DFT results

PBEsol run on KPCO [No. 160] (remark: without LO-TO splitting) finished: highest phonon wavenumber at q = 0 (without LO–TO splitting) = 1794 1/cm
PET-OMat-S (machine-learned potential) run on VPtTe4 [No. 10], at 8 GPa finished: volume = 23.2 A^3/atom
rigid-ion Morse (force field) run on ZrO2 [No. 29], +1% biaxial strain in the (100) plane finished: volume = 11.6 A^3/atom [lab value: unstrained ZrO2 (Pca21): volume 11.28 Å³/atom (diffraction)]
PBEsol run on Sr2ZrHfO6 [P4/mbm] finished: volume = 13.6 A^3/atom
MACE-MPA-0 (machine-learned potential) run on Zr2FeB2 [P4/mbm] finished: volume = 12.6 A^3/atom
PET-OMat-S (machine-learned potential) run on NbAlCoNi [No. 47] finished: volume = 13.4 A^3/atom
PBE run on Au4C3 [R-3m], at 5 GPa finished: density of states within about 0.2 eV of the Fermi energy = 0.422 states/eV per atom
PBE run on GeNbCSn [No. 25] finished: ΔEf = 0.50 eV atom⁻¹
PBEsol run on baddeleyite-type TiO2 [P21/c] finished: theoretical Eg (direct) = 2.263 eV [lab value: TiO2 (anatase, I41/amd): smallest direct gap 3.5 eV]
PBE run on W2TiVO8 [No. 47], +3% biaxial strain in the (001) plane (remark: doubtful) finished: volume = 11.4 A^3/atom
PBE+D3(BJ) run on MoReS2Se2 [Cm], -0.8% uniaxial strain along [010] finished: theoretical bandgap energy = 0.00 eV
MS2 run on rock-salt GaAs finished: volume = 18.3 A^3/atom [lab value: GaAs (F-43m): volume 22.59 Å³/atom (diffraction)]
SevenNet-l3i5+D3(BJ) (machine-learned potential) run on Hf2Zr3O10 [No. 166], -1.5% biaxial strain in the (11-20) plane finished: total energy per atom referenced to zero strain = 5.544 meV per atom, ⟨σ∥⟩ (tension positive) = -5.324 GPa
PBEsol run on CdInGaSe4 [No. 82], -3% biaxial strain in the (110) plane finished: volume = 25.9 A^3/atom
rev-vdW-DF2 run on SnZnO2 [No. 166] finished: direction-averaged hole mass mh (harmonic mean) = 1.633 mₑ
PET-OMat-S (machine-learned potential) run on Fe4CoPt3 [No. 139], +2.4% biaxial strain in the (001) plane, other dimensions held finished: total energy per atom referenced to zero strain = 17.24 meV per atom, ⟨σ∥⟩ (tension positive) = 8.524 GPa
SevenNet-l3i5 (machine-learned potential) run on L12 NiAu3 [Pm-3m] finished: ΔEf = 0.07 eV atom⁻¹
PBEsol run on Ba2CaWS6 [I4/m], -1% biaxial strain in the (001) plane (remark: doubtful: the gap is so narrow that the bands may be inverted) finished: direction-averaged hole mass mh (harmonic mean) = 0.325 mₑ
LDA run on AlB3N2Sb2 [No. 156] finished: ΔEf = 0.20 eV atom⁻¹
LAK run on GeSi2O6 [No. 21], +1% uniaxial strain along [010] finished: theoretical Eg (direct) = 4.914 eV
PBE run on Sr3Zr2SnO9 [No. 123] (remark: without LO-TO splitting) finished: highest phonon wavenumber at q = 0 (without LO–TO splitting) = 758 1/cm
PBEsol run on CoNiSi2 [No. 4], -3% uniaxial strain along [100], other dimensions held finished: density of states within about 0.2 eV of the Fermi energy = 0.384 states/eV per atom, total energy per atom referenced to zero strain = 11.75 meV per atom, uniaxial stress (tension positive) = -12.06 GPa
CHGNet 0.3.0 (machine-learned potential) run on MgFBr [No. 194], -1.2% uniaxial strain along [1-100] finished: total energy per atom referenced to zero strain = 0.071 meV per atom, uniaxial stress (tension positive) = -0.095 GPa
PET-OMat-S (machine-learned potential) run on Ni3AgZn4 [Cmmm] finished: volume = 13.0 A^3/atom